When rutile F₂Zn is calculated with r2SCAN+D4, the static dielectric constant is 7.5. When zinc-blende AlP (space group F-43m, cubic) is calculated with PBEsol, the static dielectric constant is 10.5. Measurements on it find a static permittivity of 9.8 (compilation).